DFT results

AlBAs2 (#160) was studied in PET-OMat-S (machine-learned potential), where its average lattice thermal conductivity at 300 K equals 53.50 W/mK, its lattice thermal conductivity perpendicular to the c axis at 300 K equals 53.08 W/mK, its κ_L,c(300 K) equals 54.34 W/mK and its Tr(κ_L)/3 at 300 K with zero isotopic mass variance equals 54.08 W/mK. H-phase Ti2AlC was studied in r2SCAN, where its density of electronic states g(E) within roughly 0.2 eV on either side of the Fermi level equals 0.333 states/eV per atom. Within EAM (force field), TiAgAl2 (#119) (remark: without LO-TO splitting) is found to have a highest Γ-point phonon frequency of 264 cm-1. Within PBE, SrPbF4 (P4/mmm) is found to have a volume per atom of 17 A^3/atom. In experiments on HfN (Fm-3m), the resistivity is 33 μΩ cm (rock-salt, bulk, approximate). Within r2SCAN, rock-salt hafnium nitride is found to have a resistivity ρ at 300 K of 16 μΩ-cm. Within PBEsol, Ti3WAl2C2 (P3m1) is found to have a frequency of the lowest Γ-point optical mode (negative values denote imaginary frequencies) of 86.75 cm-1, a basal-plane ρ_e-ph at 300 K of 24.08 μΩ-cm, a ρ_c (phonon-limited, 300 K) of 176.3 μΩ-cm, an electron-phonon coupling constant λ of 0.237 and an electronic mean free path ℓ at 300 K of 9.158 nm. Experiment gives BeTe (F-43m) at ambient pressure a = 5.622 Å. Experiment gives BeTe (zincblende, F-43m) at ambient pressure a density of 5.09 g/cm³ (calculated density). BeTe (F-43m) (at 1 GPa) was studied in PBEsol, where its a-axis length equals 5.582 Å, its density ρ equals 5.216 g/cm³, its avg. NN distance r_NN equals 2.417 Å, its shortest Te–neighbor distance in the first coordination shell equals 2.417 Å, its distance from tellurium to the furthest atom in its first coordination sphere equals 2.417 Å and its volume strain ε_V equals -1.586 %. Within PBEsol, LuAu2 (#139) (on the lattice of ScAu2) is found to have a density of electronic states g(E) within roughly 0.2 eV on either side of the Fermi level of 0.301 states/eV per atom, a Fermi velocity averaged over the Fermi surface of 7.365 10⁵ m/s, an isotropic shear modulus μ (Hill approximation) of 62.61 GPa, a Young's modulus E in the Hill approximation of 168.8 GPa, an elastic stiffness c11 of 216.4 GPa and an elastic stiffness c12 of 179.4 GPa. Ge3Sn (#115) was studied in PET-OMAD-S (machine-learned potential), where its bulk modulus equals 55 GPa. In experiments on AlAs (F-43m), the shear modulus is 42.4 GPa and the Young's modulus is 116 GPa. wurtzite aluminum arsenide was studied in PBEsol, where its orientationally averaged effective hole mass (harmonic average) equals 0.283 m0, its isotropic shear modulus μ (Hill approximation) equals 37.99 GPa, its Young's modulus E in the Hill approximation equals 96.97 GPa, its elastic stiffness c11 equals 128.2 GPa and its elastic stiffness c12 equals 50.65 GPa. MgZnO2 (#115) (+2% biaxial strain in the (100) plane) was studied in SCAN, where its orientationally averaged effective hole mass (harmonic average) equals 0.899 m0, its E_strained − E_unstrained equals 7.020 meV per atom and its avg. in-plane stress (+ = tension) equals 4.931 GPa. Pd2AuCuSn (#156) was studied in PBE, where its theoretical band-gap energy equals 0.0 eV. Pb2TeSe (#123) was studied in PET-OMAD-S (machine-learned potential), where its volume per atom equals 31 A^3/atom. When unstrained TiN (Fm-3m) is measured, the volume is 9.51 Å³/atom (diffraction). Within MEAM (force field), rock-salt titanium nitride (+1% uniaxial strain along [111]) is found to have a volume per atom of 10 A^3/atom. antifluorite sodium selenide (#225) (-1% biaxial strain in the (110) plane) was studied in PBEsol, where its bulk modulus equals 27 GPa. Measurements on unstrained Ti (A3, P63/mmc) find a resistivity of 43.5 μΩ cm (273 K). α-Ti (P63/mmc) (-1.5% biaxial strain in the (0001) plane) was studied in PBEsol, where its resistivity ρ at 300 K equals 45 μΩ-cm. RhO2 (P42/mnm) (at 3 GPa) was studied in PBEsol, where its volume strain ε_V equals -1.104 %. ScRh3 (#221) was studied in PBEsol, where its bulk modulus equals 213 GPa. Within PBEsol, PbSnS2 (#166) is found to have a bulk modulus of 60 GPa. CdHgS2 (#156) was studied in Stillinger-Weber (force field), where its volume per atom equals 25 A^3/atom. As measured, unstrained Ag (Fm-3m) has a volume of 16.87 Å³/atom (diffraction). silver (#225) (-2% biaxial strain in the (001) plane) was studied in SCC-DFTB (tight binding), where its volume per atom equals 19 A^3/atom. Within MS2, BeAlNi2 (Fm-3m) is found to have a volume per atom of 10 A^3/atom. Within LDA, AgNCO (#160) is found to have a volume per atom of 13 A^3/atom. When ZnTe (F-43m) is measured, the hole mass is 0.65 m_e (zincblende). zinc-blende ZnTe was studied in optB86b-vdW, where its orientationally averaged effective hole mass (harmonic average) equals 0.176 m0.